Computed values

RbInS2 (space group I-4m2) by PBEsol -> elastic constant C13 19.62 GPa, elastic constant C33 57.30 GPa, elastic constant C44 17.19 GPa, Poisson's ratio (Hill average) 0.284, longitudinal speed of sound in a polycrystal 3.752 km/s, transverse speed of sound in a polycrystal 2.061 km/s
TiSi3C4 (space group P3m1) by GFN1-xTB (tight binding) -> elastic constant C13 97.52 GPa, elastic constant C33 337.0 GPa, elastic constant C44 61.65 GPa, Poisson's ratio (Hill average) 0.292, longitudinal speed of sound in a polycrystal 9.697 km/s, transverse speed of sound in a polycrystal 5.255 km/s
La2O2Te (space group P-3m1) by PBEsol -> elastic constant C13 60.57 GPa, elastic constant C33 163.2 GPa, elastic constant C44 57.71 GPa, Poisson's ratio (Hill average) 0.278, longitudinal speed of sound in a polycrystal 4.771 km/s, transverse speed of sound in a polycrystal 2.645 km/s
Ba2Cu2CoO2Se2 (space group I4/mmm) by PBEsol -> elastic constant C13 54.74 GPa, elastic constant C33 97.38 GPa, elastic constant C44 40.44 GPa, largest spin moment on one atom 1.803 μB, Poisson's ratio (Hill average) 0.285, longitudinal speed of sound in a polycrystal 4.316 km/s
NaBiF4 (space group I41/amd) by PBEsol -> elastic constant C13 39.21 GPa, elastic constant C33 135.7 GPa, elastic constant C44 24.00 GPa, Poisson's ratio (Hill average) 0.322, longitudinal speed of sound in a polycrystal 4.006 km/s, transverse speed of sound in a polycrystal 2.053 km/s
Sc2RhPd (space group P4/mmm) by PBEsol -> elastic constant C13 118.9 GPa, elastic constant C33 176.7 GPa, elastic constant C44 54.88 GPa, Poisson's ratio (Hill average) 0.358, longitudinal speed of sound in a polycrystal 5.125 km/s, transverse speed of sound in a polycrystal 2.410 km/s
Cs2CaMgBi2 (space group P-4m2) by PBEsol -> elastic constant C13 10.68 GPa, elastic constant C33 25.18 GPa, elastic constant C44 6.11 GPa, Poisson's ratio (Hill average) 0.265, longitudinal speed of sound in a polycrystal 2.429 km/s, transverse speed of sound in a polycrystal 1.374 km/s
Pb2BO3Br (space group P321) by PBEsol -> elastic constant C13 15.23 GPa, elastic constant C33 37.22 GPa, elastic constant C44 13.22 GPa, Poisson's ratio (Hill average) 0.300, longitudinal speed of sound in a polycrystal 2.865 km/s, transverse speed of sound in a polycrystal 1.531 km/s
WMnAl (space group I4mm) by PBEsol -> elastic constant C13 166.5 GPa, elastic constant C33 299.5 GPa, elastic constant C44 132.5 GPa, Poisson's ratio (Hill average) 0.266, longitudinal speed of sound in a polycrystal 5.904 km/s, transverse speed of sound in a polycrystal 3.332 km/s
PSeBr (space group R3m) by rev-vdW-DF2 -> elastic constant C13 10.58 GPa, elastic constant C33 36.56 GPa, elastic constant C44 6.96 GPa, Poisson's ratio (Hill average) 0.285
CsIF (space group I4/mmm) by PBEsol -> elastic constant C13 14.29 GPa, elastic constant C33 61.33 GPa, elastic constant C44 3.75 GPa, Poisson's ratio (Hill average) 0.336, longitudinal speed of sound in a polycrystal 2.446 km/s, transverse speed of sound in a polycrystal 1.215 km/s
PdAuAgCu (space group I-4m2) by PBEsol -> elastic constant C13 150.8 GPa, elastic constant C33 191.0 GPa, elastic constant C44 69.17 GPa, Poisson's ratio (Hill average) 0.383, longitudinal speed of sound in a polycrystal 4.085 km/s, transverse speed of sound in a polycrystal 1.777 km/s
In2AlP2As (space group P3m1) by PBEsol -> elastic constant C13 37.83 GPa, elastic constant C33 129.8 GPa, elastic constant C44 29.85 GPa, Poisson's ratio (Hill average) 0.285, Vickers hardness (empirical estimate) 5.169 GPa, longitudinal speed of sound in a polycrystal 5.069 km/s
CsNaTe (space group P-6m2) by PBEsol -> elastic constant C13 5.32 GPa, elastic constant C33 20.04 GPa, elastic constant C44 5.90 GPa, Poisson's ratio (Hill average) 0.275, longitudinal speed of sound in a polycrystal 2.570 km/s, transverse speed of sound in a polycrystal 1.431 km/s
HfAg2 (space group P6/mmm) by HISS -> elastic constant C13 59.70 GPa, elastic constant C33 182.1 GPa, elastic constant C44 28.63 GPa, Poisson's ratio (Hill average) 0.325, longitudinal speed of sound in a polycrystal 3.817 km/s, transverse speed of sound in a polycrystal 1.945 km/s
ordered In0.2Al0.8P (space group I-4) by PBEsol -> elastic constant C13 63.58 GPa, elastic constant C33 121.3 GPa, elastic constant C44 56.15 GPa, Poisson's ratio (Hill average) 0.279, Vickers hardness (empirical estimate) 6.472 GPa, longitudinal speed of sound in a polycrystal 6.895 km/s
Ca3SSe2 (space group P-3m1) by PBEsol -> elastic constant C13 35.58 GPa, elastic constant C33 94.12 GPa, elastic constant C44 44.66 GPa, Poisson's ratio (Hill average) 0.226, longitudinal speed of sound in a polycrystal 5.432 km/s, transverse speed of sound in a polycrystal 3.233 km/s
Pb4CdSTe4 (space group R3m) by PBEsol -> elastic constant C13 38.97 GPa, elastic constant C33 67.45 GPa, elastic constant C44 26.38 GPa, Poisson's ratio (Hill average) 0.317, longitudinal speed of sound in a polycrystal 3.082 km/s, transverse speed of sound in a polycrystal 1.594 km/s
NiAg3 (space group P4/mmm) by HSE06 -> elastic constant C13 101.0 GPa, elastic constant C33 116.5 GPa, elastic constant C44 58.40 GPa, Poisson's ratio (Hill average) 0.367, longitudinal speed of sound in a polycrystal 3.813 km/s, transverse speed of sound in a polycrystal 1.747 km/s
Ba3Zn3SbAs2H3 (space group R3) by HSEsol -> elastic constant C13 26.61 GPa, elastic constant C33 69.03 GPa, elastic constant C44 40.75 GPa, Poisson's ratio (Hill average) 0.208, longitudinal speed of sound in a polycrystal 4.173 km/s, transverse speed of sound in a polycrystal 2.533 km/s
CdZn5Te6 (space group R3m) by PBEsol -> elastic constant C13 28.58 GPa, elastic constant C33 91.36 GPa, elastic constant C44 18.36 GPa, Poisson's ratio (Hill average) 0.305, longitudinal speed of sound in a polycrystal 3.652 km/s, transverse speed of sound in a polycrystal 1.935 km/s
hcp Rh by PBEsol -> elastic constant C13 200.0 GPa, elastic constant C33 508.5 GPa, elastic constant C44 85.41 GPa, Poisson's ratio (Hill average) 0.321, longitudinal speed of sound in a polycrystal 6.016 km/s, transverse speed of sound in a polycrystal 3.090 km/s [experiment: Rh (Fm-3m): Poisson's ratio 0.27, longitudinal speed of sound 6 km/s (polycrystal), transverse speed of sound 3.47 km/s]
BaMgSnSe4 (space group P4/nbm) by PBEsol -> elastic constant C13 10.56 GPa, elastic constant C33 60.30 GPa, elastic constant C44 8.55 GPa, Poisson's ratio (Hill average) 0.276, longitudinal speed of sound in a polycrystal 2.961 km/s, transverse speed of sound in a polycrystal 1.648 km/s
TiRhAl2 (space group P-6m2) by PBEsol -> elastic constant C13 106.5 GPa, elastic constant C33 266.3 GPa, elastic constant C44 99.19 GPa, Poisson's ratio (Hill average) 0.268, longitudinal speed of sound in a polycrystal 6.508 km/s, transverse speed of sound in a polycrystal 3.661 km/s